Computed values

## Ga2AlP3 [C222]
PBEsol results
aggregate shear-wave velocity V_S: 3.764 km s⁻¹
Debye temperature (elastic): 456.8 K

## WS2 [Pa-3]
vdW-DF2 results
aggregate shear-wave velocity V_S: 2.868 km s⁻¹
Debye temperature (elastic): 358.4 K
lab value: WS2 (2M (monoclinic, 1T' layers), C2/m): Debye temperature 206.7 K (powder, calorimetric, heat capacity)

## TiSiO4 [Pmmm]
PBEsol results
aggregate shear-wave velocity V_S: 5.730 km s⁻¹
Debye temperature (elastic): 906.2 K

## Ti2Ir2Co2ZnAl [P-4m2]
r2SCAN results
aggregate shear-wave velocity V_S: 2.793 km s⁻¹
Debye temperature (elastic): 392.4 K

## Ni9ZnBi2 [P4/mmm], using the Ni9ZnSb2 cell parameters
PBEsol results
aggregate shear-wave velocity V_S: 2.708 km s⁻¹
Debye temperature (elastic): 395.9 K

## UAsSe [P4/nmm]
r2SCAN results
aggregate shear-wave velocity V_S: 2.300 km s⁻¹
Debye temperature (elastic): 266.5 K

## ordered In0.25Al0.75P0.25As0.75 [Pmm2]
BEEF-vdW results
aggregate shear-wave velocity V_S: 3.104 km s⁻¹
Debye temperature (elastic): 354.5 K

## MnFePtNi [Imm2]
r2SCAN results
remark: doubtful: it relaxed to a cell whose proportions differ from the given one's by over 8%
aggregate shear-wave velocity V_S: 2.326 km s⁻¹
Debye temperature (elastic): 329.5 K